DFT results

- intermetallic ZrCoZn in Cmcm, uniaxial strain ε = +1.6% along [001]: HISS volume 15.1 Å³/atom
- SrGaAlTeSe3 in Aem2: GGA-PBEsol bulk modulus 31 GPa
- intermetallic ZrAgGa5 in P4/mmm: HSE03 density of states within about 0.2 eV of the Fermi level 0.285 states/eV per atom
- rhodium boride (Rh2B3) in P63/mmc: SCAN+rVV10 density of states within about 0.2 eV of the Fermi level 0.379 states/eV per atom
- TiPt5 in Cmmm, on the lattice of TiRu5: GGA-PBEsol lowest optical phonon at the zone centre (negative if imaginary) 110.1 cm⁻¹
- HfInSeS in R3m: r2SCAN+SOC formation energy -1.18 eV/atom
- CoSb2 (cobalt diantimonide) in I4/mcm: MACE-MPA-0 (machine-learned potential) shear modulus (Hill average) 26.09 GPa, Young's modulus (Hill average) 72.54 GPa, elastic constant C11 171.4 GPa, elastic constant C12 86.92 GPa, elastic constant C13 79.91 GPa, elastic constant C33 156.7 GPa
- body-centered tetragonal zinc monoxide, uniaxial strain ε = +2.4% along [001]: r²SCAN lattice constant a 5.463 Å, lattice constant c 3.330 Å, density 5.439 g/cm³, mean distance to the nearest neighbour 1.948 Å, shortest distance from Zn to its first shell of neighbours 1.948 Å, longest distance from Zn to its first shell of neighbours 2.017 Å; vs experimental value: unstrained ZnO (zincite, P63mc): density 5.7 g/cm³
- CdZnSn2Sb4 in I-4: r2SCAN+SOC (remark: doubtful: it includes the strain energy of another functional's geometry) formation energy -0.09 eV/atom
- intermetallic Sr2ZnGa3 in Cm: vdW-DF-cx (remark: doubtful: it includes the strain energy of another functional's geometry) formation energy -0.52 eV/atom
- B2Al2NAs3 in C2: GGA-PBEsol elastic Debye temperature 546.3 K
- Mg2Al2S3Te2 in P-3m1, -2.4% (0001) biaxial strain, out-of-plane dimension fixed: r2SCAN+D3(BJ) calculated band gap 2.38 eV
- Ag4NiAu in P4/mmm, on the lattice of Rh4NiAu: GGA-PBEsol (remark: without LO-TO splitting) highest zone-center phonon frequency 292 cm-1
- CV2 in P-3m1: GGA-PBEsol volume 10.6 Å³/atom; vs experimental value: CV2 (Pbcn): volume 10.99 Å³/atom (diffraction)
- intermetallic TiCoRuCu in F-43m: HSE density of states within about 0.2 eV of the Fermi level 0.336 states/eV per atom, spin polarisation near the Fermi level -38.21 %, largest spin moment on one atom 1.904 μB
- potassium samarium telluride (KSmTe2) in R-3m: PBEsol+SOC net magnetic moment 1.27 μB/atom
- CuSnSb2 in Cmmm: GGA-PBEsol density of states within about 0.2 eV of the Fermi level 0.492 states/eV per atom
- KNaTl2I4 in P2/m: mBEEF (remark: doubtful) mean electron effective mass 0.70 m_e
- MgAg2SiS4 in I-42m: GGA-PBEsol elastic constant C33 84.14 GPa, elastic constant C44 23.83 GPa, Poisson's ratio (Hill average) 0.378, longitudinal speed of sound in a polycrystal 4.858 km/s, transverse speed of sound in a polycrystal 2.151 km/s, elastic Debye temperature 261.6 K
- intermetallic MgHfCoGa in F-43m: r²SCAN (remark: doubtful: a missing or small moment may come from starting with too little spin, or none) density 8.772 g/cm³, mean distance to the nearest neighbour 2.731 Å, lattice constant a 6.308 Å, mean distance from the Co site to its 8 nearest neighbours 2.731 Å
- WTiRuNi in Pmmm: HSE density of states within about 0.2 eV of the Fermi level 0.682 states/eV per atom, mean Fermi velocity 5.151 10⁵ m/s
- rubidium calcium chloride (RbCa2Cl5) in Immm, under 4.5 GPa: r2SCAN+D3(BJ) (remark: without LO-TO splitting) highest zone-center phonon frequency 316 cm-1
- cadmium nitride (CdN6) in C2, under 15 GPa: r²SCAN volume 10.5 Å³/atom
- Cu2ZnSnS4 in I-42m, +3% uniaxial strain along [100]: GGA-PBEsol (remark: without LO-TO splitting) highest zone-center phonon frequency 339 cm-1; vs experimental value: unstrained Cu2ZnSnS4 (I-4): highest zone-centre phonon 352 cm⁻¹ (single crystal, polarised Raman scattering)